At the LDA level, Ba2ZrTiO6 [Fm-3m] shows a calculated lowest direct band-gap energy E_dir of 2.250 eV.

At the HSE06 level, vacancy-ordered double perovskite rubidium hafnium chloride shows a calculated lowest direct band-gap energy E_dir of 5.534 eV.

According to PBE0@PBE, Sn2SSe3 [P-3m1] has a calculated lowest direct band-gap energy E_dir of 2.109 eV.

At the GW (G0W0 from PBE) level, La2GaAlO6 [P4/mmm] (P = 7.5 GPa) shows a calculated lowest direct band-gap energy E_dir of 4.929 eV.

According to optB88-vdW, HfSnSe4 [P-3m1] (-0.8% (0001) biaxial strain) has a calculated lowest direct band-gap energy E_dir of 0.967 eV.

At the PBE level, Sc3AlN4 [I4/mmm] shows a calculated lowest direct band-gap energy E_dir of 0.405 eV.

At the PBE+SOC level, rock salt silver(I) chloride shows a calculated lowest direct band-gap energy E_dir of 3.014 eV. Experimentally, it has a smallest direct gap of 5.15 eV.

According to GW (G0W0 from PBE), cubic barium titanium oxide [Pm-3m] (-3.6% strain applied along the [111] axis) has a calculated lowest direct band-gap energy E_dir of 2.917 eV. Experiment gives unstrained BaTiO3 (Pm-3m) a band gap of 3.41 eV (thermal gap from high-temperature equilibrium conductivity (above 600 C), conductivity minimum vs PO2).

According to GW (G0W0 from PBEsol), ZnTe (zinc telluride) (+1.2% (001) biaxial strain) has a calculated lowest direct band-gap energy E_dir of 1.781 eV. In experiments on unstrained ZnTe (F-43m), the band gap is 2.3 eV (bulk).

At the HSE06@PBE level, YTaO4 (yttrium tantalate) [P21] (+1% (010) biaxial strain) shows a calculated lowest direct band-gap energy E_dir of 5.285 eV. Experimentally, unstrained YTaO4 (C2/c) has an optical gap of 5.0 eV (single crystal, absorption edge from Tauc plots of polarized transmittance).

At the rev-vdW-DF2 level, InB2N3 [Cmcm] shows a calculated lowest direct band-gap energy E_dir of 0.431 eV.

According to PBE0, TiSiO4 (titanium orthosilicate) [Cmmm] (+1% (010) biaxial strain) has a calculated lowest direct band-gap energy E_dir of 3.421 eV.

At the PBE level, MgZnTe2 [P3m1] shows a calculated lowest direct band-gap energy E_dir of 1.217 eV.

According to HSE06@PBE, InGaAlSb3 [Imm2] has a calculated lowest direct band-gap energy E_dir of 0.838 eV.

At the PBE level, GeSi2O6 [C222] (-2% strain applied along the [001] axis) shows a calculated lowest direct band-gap energy E_dir of 4.423 eV.

According to PBEsol, In2GaAlAs4 [Pmm2] (-0.8% (100) biaxial strain) has a calculated lowest direct band-gap energy E_dir of 0.272 eV.